{"formula": "FeSn", "sg": "P6/mmm", "xc": "GGA-PBEsol", "volume per atom [Å³ per atom]": 17, "experiment": "volume = 18.15 Å³/atom (diffraction)"}
{"formula": "TaCo", "sg": "Pm-3m", "xc": "MACE-MPA-0 (machine-learned potential)", "remark": "not the ground state", "formation energy [eV per atom]": -0.1}
{"formula": "FeGeO2", "sg": "P4/nmm, No. 129", "xc": "r²SCAN+rVV10", "remark": "not the ground state", "volume per atom [Å³ per atom]": 14}
{"formula": "NbVIr10", "sg": "C2/m, No. 12", "xc": "GGA-PBEsol", "remark": "without LO-TO splitting", "highest Γ-point phonon frequency [1/cm]": 244}